First-principles data

Li4Au2PbSn in R3m; revPBE; V/N 18.7 A^3/atom
Ni2In-type Rb2S in P63/mmc; PET-OMAD-S (machine-learned potential); formation energy from the elements -0.97 eV per atom [measured: Rb2S (Fm-3m): formation enthalpy = -1.246 eV/atom]
D019 Ti3Sn; rSCAN; density of states within about 0.2 eV of the Fermi energy 0.956 states/eV per atom
FeNiB in Ima2, under uniaxial strain of -2.4% in the [010] direction; LDA; magnetic moment 0.74 μ_B/atom
Fe6PtCo in P4/mmm, +3% biaxial strain in the (110) plane; MACE-MPA-0 (machine-learned potential); V/N 12.7 A^3/atom
HfSiO4 in C2221; SevenNet-0 (machine-learned potential); formation energy from the elements -3.07 eV per atom [measured: HfSiO4 (hafnon (zircon structure), I41/amd): formation enthalpy = -2050.6 kJ/mol (298 K, drop solution calorimetry)]
InHF2 in P4/mmm, -2.4% equibiaxial strain in (001), other strain components zero; HSE06@PBE; calculated bandgap energy 2.54 eV
ordered W0.75Mo0.25S2 in P-6m2, (0001) in-plane biaxial strain of +2.4%; GFN1-xTB (tight binding); CBM effective mass 0.79 m₀
In2GaSb3 in Imm2; PBEsol; softest optical mode frequency at q = 0 (negative if unstable) 39.28 1/cm
SnS2O6 in Pa-3; PBEsol (remark: without LO-TO splitting); top zone-centre optical mode 938 1/cm
InGaS3 in R3c; PBE; formation energy from the elements -0.50 eV per atom
BaTlSiH in P3m1; PET-OMat-S (machine-learned potential); V/N 24.7 A^3/atom
Na2SiMoO6 in R-3; HSE06; calculated bandgap energy 2.77 eV
SrTiO3 in Amm2; MACE-MPA-0 (machine-learned potential); formation energy from the elements -3.30 eV per atom [measured: SrTiO3 (Pm-3m): formation enthalpy = -1671 kJ/mol (298 K, Kubaschewski's thermochemical tables)]
Ru2RhCo in Pmm2; vdW-DF-C09 (remark: doubtful: it includes the strain energy of another functional's geometry); formation energy from the elements 0.07 eV per atom
HfSi3C4 in P3m1, under an applied pressure of 10 GPa; RPBE; calculated bandgap energy 0.91 eV